First-principles data

When NaIn$_{3}$Se$_{3}$ (space group Pnnm, no. 58) is calculated with r²SCAN+rVV10, the shear modulus is 15 GPa and the Young's modulus of elasticity is 40 GPa.
We ran DFT-r2SCAN on Li$_{2}$Mg$_{30}$Zn$_{8}$O$_{39}$ (space group P4/mmm, no. 123) and found that its shear modulus is 114 GPa and its Young's modulus of elasticity is 277 GPa.
We ran r²SCAN+rVV10 on orthorhombic lanthanum yttriate (space group Pnma, no. 62) and found that its shear modulus is 66 GPa and its Young's modulus of elasticity is 173 GPa.
We ran r²SCAN+U+rVV10 on Cu$_{3}$Mg(OH)$_{6}$Cl$_{2}$ (space group P-3m1, no. 164) and found that its shear modulus is 29 GPa and its Young's modulus of elasticity is 74 GPa.
When Ga4Si9P10Te3 (space group Pm-3) is calculated with r²SCAN+rVV10, the shear modulus is 56 GPa and the Young's modulus of elasticity is 140 GPa.
We ran r²SCAN+rVV10 on Mg$_{2}$Ti$_{3}$Se$_{8}$ (space group P2$_{1}$3, no. 198) and found that its shear modulus is 21 GPa and its Young's modulus of elasticity is 56 GPa.
When Li2Sc6Sb3Se6 (space group P-31m) is calculated with DFT-PBEsol, the shear modulus is 25 GPa and the Young's modulus of elasticity is 64 GPa.
When AgPbRu$_{2}$O$_{7}$ (space group Imma, no. 74) is calculated with DFT-PBEsol, the shear modulus is 88 GPa and the Young's modulus of elasticity is 226 GPa.
We ran DFT-r2SCAN on Hf$_{4}$Mo$_{4}$C$_{7}$N (space group P6$_{3}$mc, no. 186) and found that its shear modulus is 193 GPa and its Young's modulus of elasticity is 478 GPa.
We ran DFT-r2SCAN on Y$_{4}$Ni$_{2}$GaGe$_{4}$ (space group C2/m, no. 12) and found that its shear modulus is 60 GPa and its Young's modulus of elasticity is 148 GPa.
We ran DFT-r2SCAN on Ti$_{24}$TaN$_{26}$ (space group P3m1, no. 156) and found that its shear modulus is 198 GPa and its Young's modulus of elasticity is 485 GPa.
When YAgP$_{2}$S$_{6}$ (space group Cc, no. 9) is calculated with r²SCAN+U+rVV10, the shear modulus is 13 GPa and the Young's modulus of elasticity is 33 GPa.
We ran r²SCAN+rVV10 on sellaite (magnesium difluoride) and found that its shear modulus is 55 GPa and its Young's modulus of elasticity is 141 GPa. As measured, it has a shear modulus of 54.7 GPa (298 K, ultrasonic pulse superposition) and a Young's modulus of 138.5 GPa (tetragonal).
When Al$_{3}$O$_{3}$(PO$_{4}$) (space group C2, no. 5) is calculated with DFT-r2SCAN, the shear modulus is 47 GPa and the Young's modulus of elasticity is 113 GPa.
When KSnAs (space group P6$_{3}$mc, no. 186) is calculated with DFT-r2SCAN, the shear modulus is 19 GPa and the Young's modulus of elasticity is 46 GPa.
When HfZr$_{3}$Sn$_{4}$O$_{12}$ (space group Pc, no. 7) is calculated with DFT-r2SCAN, the shear modulus is 46 GPa and the Young's modulus of elasticity is 110 GPa.